Calculated properties

r2SCAN+D3(BJ) run on CdMgS2 (Pmn21) (remark: without LO-TO splitting) finished: maximum zone-center phonon frequency (no LO-TO splitting) = 360 cm^-1
GGA-PBEsol run on Al6P5As (P3m1, No. 156), P = 1.5 GPa (remark: without LO-TO splitting) finished: maximum zone-center phonon frequency (no LO-TO splitting) = 481 cm^-1
GGA-PBEsol run on CaSb2SnO6 (R3, No. 146), [1-100], [0001] shear strain component = +2.25% (remark: without LO-TO splitting) finished: maximum zone-center phonon frequency (no LO-TO splitting) = 660 cm^-1
r2SCAN+D3(BJ) run on strontium orthogermanate (P2_1/c, No. 14) (remark: without LO-TO splitting) finished: maximum zone-center phonon frequency (no LO-TO splitting) = 806 cm^-1
HSE run on MgMoN2 (P63/mmc), +4.5% biaxial strain in the (10-10) plane (remark: without LO-TO splitting) finished: maximum zone-center phonon frequency (no LO-TO splitting) = 762 cm^-1
PET-MAD-S 1.6 (machine-learned potential) run on Rb2SiF2Cl4 (C2/m, No. 12) (remark: without LO-TO splitting) finished: maximum zone-center phonon frequency (no LO-TO splitting) = 839 cm^-1
r²SCAN run on In4P3Sb (Pmm2, No. 25) (remark: without LO-TO splitting) finished: maximum zone-center phonon frequency (no LO-TO splitting) = 321 cm^-1
HSE run on CdHg2STe2 (C222, No. 21) (remark: without LO-TO splitting) finished: maximum zone-center phonon frequency (no LO-TO splitting) = 218 cm^-1
MACE-MPA-0 (machine-learned potential) run on Nb3Mo3PtAl (R3, No. 146) (remark: without LO-TO splitting) finished: maximum zone-center phonon frequency (no LO-TO splitting) = 268 cm^-1
GFN1-xTB (tight binding) run on zinc-blende SiGe, +1.2% uniaxial strain parallel to [001] (remark: without LO-TO splitting) finished: maximum zone-center phonon frequency (no LO-TO splitting) = 331 cm^-1; vs measured: Si0.5Ge0.5 (diamond-type random alloy, Fd-3m): highest zone-centre phonon 490 cm⁻¹ (film, 300 K, Raman scattering)
r²SCAN run on CdTl4Sb4Se (R3m, No. 160) (remark: without LO-TO splitting) finished: maximum zone-center phonon frequency (no LO-TO splitting) = 159 cm^-1
GGA-PBEsol run on HfNbGe2 (Imm2, No. 44) (remark: without LO-TO splitting) finished: maximum zone-center phonon frequency (no LO-TO splitting) = 275 cm^-1
GGA-PBEsol run on KO3Cl phase II (R3m, No. 160) (remark: without LO-TO splitting) finished: maximum zone-center phonon frequency (no LO-TO splitting) = 899 cm^-1; vs measured: KO3Cl (P21/m): highest zone-centre phonon 982 cm⁻¹ (Raman)
GGA-PBEsol run on YNiHgGe2 (I-4m2, No. 119), under biaxial strain of +1.5% in the (001) plane (remark: without LO-TO splitting) finished: maximum zone-center phonon frequency (no LO-TO splitting) = 277 cm^-1
vdW-DF3-opt2 run on B2 nickel monoaluminide (Pm-3m, No. 221) (remark: without LO-TO splitting) finished: maximum zone-center phonon frequency (no LO-TO splitting) = 296 cm^-1
PET-OMat-S (machine-learned potential) run on Eu2Bi3 (Immm, No. 71) (remark: without LO-TO splitting) finished: maximum zone-center phonon frequency (no LO-TO splitting) = 106 cm^-1
PET-OMat-S (machine-learned potential) run on L10 VPt, (001) plane strained biaxially by +2%, remaining dimensions unchanged (remark: without LO-TO splitting) finished: maximum zone-center phonon frequency (no LO-TO splitting) = 192 cm^-1
r²SCAN run on CsLuRuH6 (F-43m, No. 216) (remark: without LO-TO splitting) finished: maximum zone-center phonon frequency (no LO-TO splitting) = 1753 cm^-1
PET-OMat-S (machine-learned potential) run on Ca3Zn (Pm-3m, No. 221) (remark: without LO-TO splitting) finished: maximum zone-center phonon frequency (no LO-TO splitting) = 216 cm^-1
HSE run on Ba2Al (I4/mmm, No. 139) (remark: without LO-TO splitting) finished: maximum zone-center phonon frequency (no LO-TO splitting) = 166 cm^-1
r²SCAN run on CaCuTeF (P4/nmm, No. 129), under biaxial strain of -1.5% in the (001) plane (remark: without LO-TO splitting) finished: maximum zone-center phonon frequency (no LO-TO splitting) = 303 cm^-1
HSE run on hcp indium (P6_3/mmc, No. 194) (remark: without LO-TO splitting) finished: maximum zone-center phonon frequency (no LO-TO splitting) = 113 cm^-1
WC run on ZnCdSe2 (P4/mmm) (remark: without LO-TO splitting) finished: maximum zone-center phonon frequency (no LO-TO splitting) = 188 cm^-1
BEEF-vdW run on 2H-niobium disulfide (P6_3/mmc, No. 194) (remark: without LO-TO splitting) finished: maximum zone-center phonon frequency (no LO-TO splitting) = 386 cm^-1; vs measured: NbS2 (3-layer polytype, R3m): highest zone-centre phonon 450 cm⁻¹ (Raman spectroscopy)
PET-OMat-S (machine-learned potential) run on Cu2ZnSnS2Te2 (Fmm2, No. 42), P = 4 GPa (remark: without LO-TO splitting) finished: maximum zone-center phonon frequency (no LO-TO splitting) = 294 cm^-1
GGA-PBEsol run on indium vanadate-V, (100) plane strained biaxially by +1.5%, remaining dimensions unchanged (remark: without LO-TO splitting) finished: maximum zone-center phonon frequency (no LO-TO splitting) = 783 cm^-1; vs measured: unstrained InVO4 (Cmcm): highest zone-centre phonon 918 cm⁻¹ (Raman)
HSE12s run on Heusler MnCo2Sn, [110], [001] shear strain component = +3.38% (remark: doubtful; without LO-TO splitting) finished: maximum zone-center phonon frequency (no LO-TO splitting) = 222 cm^-1
HSE run on Fe3PbSi2 (P-6m2, No. 187) (remark: without LO-TO splitting) finished: maximum zone-center phonon frequency (no LO-TO splitting) = 324 cm^-1
GGA-PBEsol run on Cd5S4Se (R3m, No. 160) (remark: without LO-TO splitting) finished: maximum zone-center phonon frequency (no LO-TO splitting) = 293 cm^-1
PET-OMAD-S (machine-learned potential) run on Sc3Bi2Se (Immm, No. 71), at the lattice parameters of Sc3Sb2Se (remark: without LO-TO splitting) finished: maximum zone-center phonon frequency (no LO-TO splitting) = 246 cm^-1
PET-OMAD-S (machine-learned potential) run on CsGeSbBr6 (P312, No. 149) (remark: without LO-TO splitting) finished: maximum zone-center phonon frequency (no LO-TO splitting) = 188 cm^-1
r²SCAN run on orthorhombic vanadium pentoxide (Pmmn, No. 59), under biaxial strain of -1% in the (001) plane (remark: without LO-TO splitting) finished: maximum zone-center phonon frequency (no LO-TO splitting) = 1065 cm^-1; vs measured: unstrained V2O5 (layered V2O5 (PDF 41-1426), Pmmn): highest zone-centre phonon 996 cm⁻¹ (powder, operando Raman spectroscopy)